DFT results

When CsKAgBiBr<sub>6</sub> (F-43m) is calculated with PET-MAD-S 1.6 (machine-learned potential), the volume is 35.8 Å³ per atom.
We ran EAM (force field) on WMo3 (Cmmm) (-1.5% uniaxial strain along [010]) and found that its volume is 15.6 Å³ per atom.
When GeSi<sub>3</sub>O<sub>8</sub> (C2) is calculated with DFT (LDA), the volume is 13.7 Å³ per atom.
When Cd2SeTe (P-4m2) is calculated with DFT-PBEsol, the volume is 31.2 Å³ per atom.
We ran DFT-PBE on NbMoPt<sub>4</sub>Si<sub>6</sub> (Pm) and found that its volume is 15.2 Å³ per atom.
We ran DFT-PBEsol on HfZr<sub>3</sub>Ti<sub>2</sub>N<sub>6</sub> (P-3m1) and found that its volume is 10.9 Å³ per atom.
When Zr<sub>3</sub>Ge<sub>3</sub>N<sub>8</sub> (C2) (-1% (100) biaxial strain) is calculated with DFT (r2SCAN), the volume is 12.7 Å³ per atom.
When TiSn<sub>2</sub>Se<sub>6</sub> (C2/m) (under uniaxial strain of -0.5% in the [010] direction) is calculated with PBE+D3(BJ), the volume is 23.9 Å³ per atom.
When In2S2Se (P-3m1) is calculated with PBE+D3(BJ) (remark: doubtful), the volume is 27.1 Å³ per atom.
When trigonal Ga4TeSeS2 (P3m1) is calculated with PBE+D3(BJ), the volume is 24.2 Å³ per atom.
When Ti<sub>5</sub>Se<sub>4</sub> (I4/m) (-1.5% (001) biaxial strain) is calculated with PET-MAD-S 1.6 (machine-learned potential), the volume is 17.8 Å³ per atom.
We ran DFT-PBEsol on BaMgSe<sub>2</sub> (R-3m) (under an applied pressure of 4 GPa) and found that its volume is 25.4 Å³ per atom.
When Y2Ni2SiTe (R3m) is calculated with DFT (LDA), the volume is 18.7 Å³ per atom.
When CaIn (Pm-3m) (+2% uniaxial strain along [111]) is calculated with DFT (r2SCAN), the volume is 28.9 Å³ per atom.
We ran CHGNet 0.3.0 (machine-learned potential) on Ge<sub>5</sub>Si<sub>3</sub> (P3m1) (under uniaxial strain of -2.4% in the [11-20] direction) and found that its volume is 22.4 Å³ per atom.
Measurements on PdTe2 (P-3m1) at ambient pressure find a volume of 23.90 Å³/atom (113 K, diffraction). When CdI2-type palladium ditelluride (under an applied pressure of 6 GPa) is calculated with rSCAN, the volume is 23.1 Å³ per atom.
When Au<sub>2</sub>CuClBr<sub>2</sub> (P3m1) is calculated with DFT (LDA), the volume is 19.3 Å³ per atom.
When Co<sub>2</sub>AgCu (P2/m) is calculated with PET-OMat-S (machine-learned potential), the volume is 12.9 Å³ per atom.
We ran PET-MAD-S 1.6 (machine-learned potential) on anti-CdI2-type dititanium oxide (+1.5% (0001) biaxial strain) and found that its volume is 12.4 Å³ per atom.
Measurements on YAlO3 (P63/mmc) find a volume of 12.34 Å³/atom (diffraction). When YAlO3 (R-3c) is calculated with DFT-PBE, the volume is 10.4 Å³ per atom.
When WMoAl<sub>10</sub> (P312) (under uniaxial strain of -1.5% in the [11-20] direction) is calculated with EAM (force field), the volume is 16.9 Å³ per atom.
We ran PET-MAD-S 1.6 (machine-learned potential) on Cu<sub>2</sub>PF (R-3m) (under an applied pressure of 6 GPa) (remark: doubtful: it relaxed to a cell whose proportions differ from the given one's by over 8%) and found that its volume is 11.8 Å³ per atom.
We ran DFT-PBE on Ru<sub>5</sub>Rh (P-3m1) (+1.2% (0001) biaxial strain) and found that its volume is 14.0 Å³ per atom.
We ran DFT-PBE on Ni2MnHg (Fm-3m) and found that its volume is 14.0 Å³ per atom.
Measurements on MnTe (P63/mmc) at ambient pressure find a volume of 25.08 Å³/atom (diffraction). When MnTe (F-43m) (at 3 GPa) is calculated with DFT-PBE, the volume is 29.9 Å³ per atom.
When InGaSe<sub>2</sub> (P3m1) is calculated with PET-OMAD-S+D3(BJ) (machine-learned potential), the volume is 25.2 Å³ per atom.
We ran DFT (r2SCAN) on Si<sub>7</sub>Ge (Cm) and found that its volume is 20.4 Å³ per atom.
We ran DFT-PBEsol on LiGaNb<sub>2</sub>O<sub>6</sub> (Pmm2) (under an applied pressure of 8 GPa) and found that its volume is 10.9 Å³ per atom.
We ran SevenNet-0 (machine-learned potential) on TiNbO4 (Cmmm) and found that its volume is 11.5 Å³ per atom.
When SrCaZr<sub>2</sub>O<sub>6</sub> (I-42m) is calculated with DFT-PBEsol, the volume is 13.4 Å³ per atom.
When Ti<sub>3</sub>W<sub>3</sub>Al<sub>2</sub>C<sub>4</sub> (P3m1) is calculated with optB86b-vdW, the volume is 12.2 Å³ per atom.
We ran DFT (LDA) on In<sub>4</sub>GaSb<sub>5</sub> (I-4m2) and found that its volume is 32.5 Å³ per atom.